DFT results

compound & space group & system & theory & result & experiment \\
\hline
Al$_2$CaSi$_2$ & P-3m1, No. 164 & +3% biaxial strain in the (0001) plane & SevenNet-0 (machine-learned potential) & minimum optical phonon frequency ω$_{min}$ at the Γ point (imaginary modes negative) 82.37 1/cm & - \\
MgZnSi2O6 & R3 & +0.5% biaxial strain in the (10-10) plane & MACE-MPA-0 (machine-learned potential) & atomic volume 9.2 Å3/atom & - \\
Hf$_2$O$_{10}$Zr$_3$ & C2/m, No. 12 & on the lattice of Zr3Ti2O10 & DFT-LDA & m$_h$* (harmonic average over directions) 0.702 m_e & - \\
Sn5Ge4Pb & R3m & - & SevenNet-l3i5 (machine-learned potential) & minimum optical phonon frequency ω$_{min}$ at the Γ point (imaginary modes negative) 15.72 1/cm & - \\
CdSe$_4$Y$_2$ & Fd-3m, No. 227 & at 2 GPa & TASK & computed direct gap E$_g$,dir 1.612 eV & - \\
MnO$_3$Ti & R3c, No. 161 & -1.5% biaxial strain in the (0001) plane & r2SCAN meta-GGA & computed bandgap 1.15 eV & - \\
GeRb$_4$S$_4$ & P-43m, No. 215 & - & SevenNet-0 (machine-learned potential) & minimum optical phonon frequency ω$_{min}$ at the Γ point (imaginary modes negative) 23.14 1/cm & - \\
GeO$_2$ & P4$_3$2$_1$2, No. 96 & - & PBE0 & computed bandgap 5.88 eV & GeO2 (rutile, P42/mnm): band gap = 4.68 eV (10 K, optical absorption) \\